Calculated properties

Crystal, Symmetry, Case, Method, Remark, Highest zone-center phonon frequency [cm⁻¹], lab value
NaBiF6, "P312, No. 149", -, DFT-HSE06, without LO-TO splitting, 581, -
NbPt3, "Pm-3m, No. 221", -, DFT (LDA), without LO-TO splitting, 171, -
LiFeF6, "P312, No. 149", same cell size and shape as LiRuF6, MACE-MPA-0 (machine-learned potential), without LO-TO splitting, 488, -
P2Te2S, "R-3m, No. 166", -, vdW-DF2, without LO-TO splitting, 294, -
ZrPt2O6, "P-31m, No. 162", -, DFT-PBEsol, without LO-TO splitting, 735, -
LiTiRhPb, "F-43m, No. 216", -, AM05, without LO-TO splitting, 393, -
Ni3S, "Cmcm, No. 63", -, DFT-HSE06, without LO-TO splitting, 433, -
Ni2InAuSn2, "P-4m2, No. 115", same cell size and shape as Cu2InAuSn2, HISS, without LO-TO splitting, 182, -
BaMgAg2, R-3m, -, PET-OMat-S (machine-learned potential), without LO-TO splitting, 217, -
cubic TiC, -, uniaxially strained by +1% along [110], GFN1-xTB (tight binding), without LO-TO splitting, 387, -
RbK2ReO4, I-4, +0.8% biaxial strain in the (001) plane, DFT-HSE06, without LO-TO splitting, 878, -
Hg2Br3I, "Cm, No. 8", -, HSE06+D3, without LO-TO splitting, 254, -
B2Al4N5P, P3m1, -, DFT-HSE06, without LO-TO splitting, 1145, -
B2 RuAl, Pm-3m, -0.75% biaxial strain in the (110) plane, DFT-r2SCAN, without LO-TO splitting, 339, -
AgFeO2, "I-42d, No. 122", -, DFT-r2SCAN, without LO-TO splitting, 679, "AgFeO2 (3R delafossite, R-3m): highest zone-centre phonon 645 cm⁻¹ (single crystal, 300 K, Raman spectroscopy)"
SrCaBr2, "R-3m, No. 166", uniaxially strained by +1.5% along [1-100], DFT-PBEsol, without LO-TO splitting, 158, -